1. PbSnTe2 (P4/mmm), (110) surface, 6.4 Å film: DFT (PBEsol) ionization potential 4.2 eV
2. orthorhombic GePtSe(100) surface (Pca2$_1$), 6.0 Å thick film: DFT (PBEsol) ionization potential 5.5 eV
3. rock-salt KCl (Fm-3m), (001) surface, 12.4 Å film: DFT (LDA) ionization potential 6.4 eV [measured: KCl (Fm-3m): ionisation energy 8.6 eV (slow-electron absorption)]
4. monoclinic O$_3$ScY(100) surface (C2/m), 17.5 Å thick film: DFT (PBEsol) ionization potential 6.0 eV
5. trigonal ordered GaTe$_{0.5}$Se$_{0.5}$ (P3m1), 2D sheet, 2L: HSE06@PBE ionization potential 5.3 eV
6. C$_2$HfSi, (11$\bar{2}$0) slab, ca. 10 Å thick, in the ordered crystal's own setting: DFT (PBEsol) ionization potential 3.8 eV
7. tetragonal InN$_5$Sc$_2$Y$_2$(110) surface (I4/mmm), 4.7 Å thick film: DFT (PBE) ionization potential 3.3 eV
8. vacancy-ordered double perovskite cesium tin(IV) iodide(111) surface, 20.9 Å thick film: PBE0@PBE ionization potential 6.8 eV [measured: Cs2SnI6 (Fm-3m): ionisation energy 5.94 eV (powder, 300 K, UPS)]
9. trigonal ordered Hf$_{0.75}$Zr$_{0.25}$S$_2$ (P$\bar{3}$m1), 2D sheet, 2L: DFT (LDA) ionization potential 6.5 eV
10. naquite (iron monosilicide), (001) facet, 4.5 Å thick film: DFT (PBE) (remark: doubtful) ionization potential 4.7 eV
11. cubic TiS2 (Fd-3m), (001) surface, 4.9 Å film: DFT (PBE) ionization potential 6.0 eV
12. ZnSiPAs (Cc), (010) surface, 7.7 Å film: DFT (r2SCAN) ionization potential 5.5 eV